HISS+SOC gives a (010)-oriented SrAgBiSe3 surface [P21/m] (6.3-Å-thick slab) a calculated band gap of 1.3 eV.
hybrid DFT (HSE06) predicts that a (010)-oriented Bi2Te2Se surface [P21/m] (6.5-Å-thick slab) (remark: doubtful: the cell's symmetry or starting geometry may have kept it from a lower structure) has a calculated band gap of 0.9 eV. Experimentally, bulk Bi2Te2Se (kawazulite, rhombohedral tetradymite-type, R-3m) has a band gap of 0.3 eV (single crystal, 295 K, infrared reflectance with Kramers-Kronig analysis).
DFT (r2SCAN) gives Y8Ge3Se5 [R-3m] a calculated band gap of 0.0 eV.
hybrid DFT (HSE06) gives a (010)-oriented Sr2PtZn surface [P21/m] (6.6-Å-thick slab) a calculated band gap of 0.0 eV.
DFT-PBEsol gives a slab cut parallel to the (10-10) plane of nickel germanide (NiGe) (roughly 10 Å in thickness, outermost Ni sites occupied by Co) a calculated band gap of 0.0 eV.
hybrid DFT (HSE06) gives Zn4Se2TeS [Pm] a calculated band gap of 1.7 eV.
WC gives VRuCoGa [F-43m] a calculated band gap of 0.0 eV.
DFT (LDA) predicts that HfNiSiGe [Pm] has a calculated band gap of 0.0 eV.
DFT-PBEsol gives a (001)-oriented Sr2CuP2O8 surface [C2/m] (6.3-Å-thick slab) (remark: not the ground state) a calculated band gap of 0.5 eV.
hybrid DFT (HSE06) predicts that a (001)-oriented Y2GaTe surface [Cmcm] (10.3-Å-thick slab) has a calculated band gap of 0.0 eV.
DFT (r2SCAN) predicts that SnGe5Se3Te3 [Cm] has a calculated band gap of 0.3 eV.
hybrid DFT (HSE06) predicts that Mg6Ga2N [Fm-3m] has a calculated band gap of 0.0 eV.
OFR2 predicts that RhPb2 [I4/mcm] has a calculated band gap of 0.0 eV. Experiment gives it a band gap of 0 eV (C16, a metal, no gap).
hybrid DFT (HSE06) predicts that a slab cut parallel to the (110) plane of CoPt5 (~8 Å thick ({100} of the parent cubic lattice), outermost Co replaced by Fe) has a calculated band gap of 0.0 eV.
vdW-DF-cx gives a (100)-oriented ZrCoSi surface [Pnma] (16.0-Å-thick slab) a calculated band gap of 0.0 eV.
hybrid DFT (HSE06) predicts that a (010)-oriented Ag2CdSiS3Te surface [Cm] (3.9-Å-thick slab) has a calculated band gap of 2.6 eV.